First-principles data

ScHfTaO<sub>6</sub> [#163] was studied in DFT (PBEsol), where its bulk modulus equals 179 GPa.
La3NOS2 [C2/m] was studied in MACE-MPA-0+D3(BJ) (machine-learned potential), where its bulk modulus equals 68 GPa.
VMoNi<sub>8</sub> [#83] was studied in HSE06 hybrid DFT, where its bulk modulus equals 237 GPa.
Within SevenNet-l3i5 (machine-learned potential), YAlCO [P63mc] is found to have a bulk modulus of 149 GPa.
Measurements on NaAlSiO4 (calcium ferrite type, Pnma) find a bulk modulus of 185 GPa (third-order Birch-Murnaghan fit, K0 and K0' both refined, X-ray diffraction). Within SevenNet-l3i5 (machine-learned potential), NaAlSiO<sub>4</sub> [#5] is found to have a bulk modulus of 53 GPa.
Experimentally, CaF2 (Pnma) has a bulk modulus of 74 GPa (powder, diamond-anvil X-ray diffraction). cotunnite-type calcium fluoride was studied in DFT (PBEsol), where its bulk modulus equals 80 GPa.
Experimentally, NO2 (ionic nitrosonium nitrate) has a bulk modulus of 45 GPa (zero-pressure value from equation of state). NO2 [P-1] (at 4.5 GPa) was studied in HSE06+D3, where its bulk modulus equals 35 GPa.
Ca<sub>2</sub>Se<sub>3</sub> [#2] was studied in HSE06 hybrid DFT, where its bulk modulus equals 46 GPa.
Within MACE-MPA-0 (machine-learned potential), HfSiGe<sub>2</sub>O<sub>8</sub> [#12] is found to have a bulk modulus of 217 GPa.
Zr3SiN [Cmcm] was studied in PET-OMat-S (machine-learned potential), where its bulk modulus equals 155 GPa.
Within PET-MAD-S 1.6 (machine-learned potential), Al<sub>2</sub>B<sub>2</sub>P<sub>3</sub>Sb [#160] is found to have a bulk modulus of 98 GPa.
Within PET-OMat-S (machine-learned potential), MnCoZn<sub>2</sub> [#139] is found to have a bulk modulus of 120 GPa.